ThRu2 (Fd-3m): theory against experiment

Band gap
- calculated, DFT-LDA: 0.00 eV
- calculated, HSE06 hybrid DFT: 0.00 eV
- calculated, DFT (PBE): 0.00 eV
- calculated, DFT (PBEsol): 0.00 eV
- calculated, r²SCAN+rVV10: 0.00 eV
- calculated, r2SCAN meta-GGA: 0.00 eV
- calculated, WC: 0.00 eV
- calculated, AM05: 0.00 eV
- calculated, SCAN: 0.00 eV
- lab: 0 eV (a metal, no gap)

Formation energy
- calculated, DFT-LDA: -0.267 eV/atom
- calculated, MACE-MPA-0 (machine-learned potential): -0.315 eV/atom
- calculated, DFT (PBEsol): -0.277 eV/atom
- calculated, r²SCAN+rVV10: -0.304 eV/atom
- calculated, r2SCAN meta-GGA: -0.302 eV/atom
- calculated, PET-OMat-S (machine-learned potential): -0.285 eV/atom
- calculated, the RPA on formation and cohesion (on r²SCAN's orbitals): -0.22 eV/atom
- calculated, DFT (PBE): -0.293 eV/atom
- lab: -86.69 kJ/mol, or -0.2995 eV/atom (formation enthalpy, high-temperature direct synthesis calorimetry)
- lab: -86.5 kJ/mol, or -0.299 eV per atom (formation enthalpy, give or take 0.017, by direct synthesis calorimetry)

Volume
- calculated, DFT (PBEsol): 18.07 Å³/atom
- calculated, the RPA on the volume (on r²SCAN's orbitals): 18.83 Å³/atom
- calculated, DFT (PBE): 18.79 Å³/atom
- calculated, DFT-LDA: 17.72 Å³/atom
- calculated, CHGNet 0.3.0 (machine-learned potential): 18.78 Å³/atom
- calculated, MACE-MPA-0 (machine-learned potential): 18.9 Å³/atom
- calculated, r²SCAN+rVV10: 18.34 Å³/atom
- calculated, PET-OMat-S (machine-learned potential): 18.84 Å³/atom
- calculated, r2SCAN meta-GGA: 18.57 Å³/atom
- lab: 18.67 Å³/atom (diffraction)

Lattice constant a
- calculated, r2SCAN meta-GGA: 7.634 Å
- calculated, DFT (PBEsol): 7.569 Å
- lab: 7.649 Å (MgCu2 type)
- lab: 7.651 Å